First-principles data

formula & symmetry & system & measured & method & volume V calculated within the local density approximation (LDA) [Å^3/atom] & LDA-calculated formation enthalpy ΔH_f at 0 K [eV per atom] \\
\hline
ZrCo2Si2 & I4/mmm & compare: elements & - & LDA & 12.84 & -0.923 \\
yttrium aluminium monoclinic (YAM) & - & compare: mixture & volume = 13.60 Å³/atom (293 K, diffraction) & LDA & 13.06 & -3.746 \\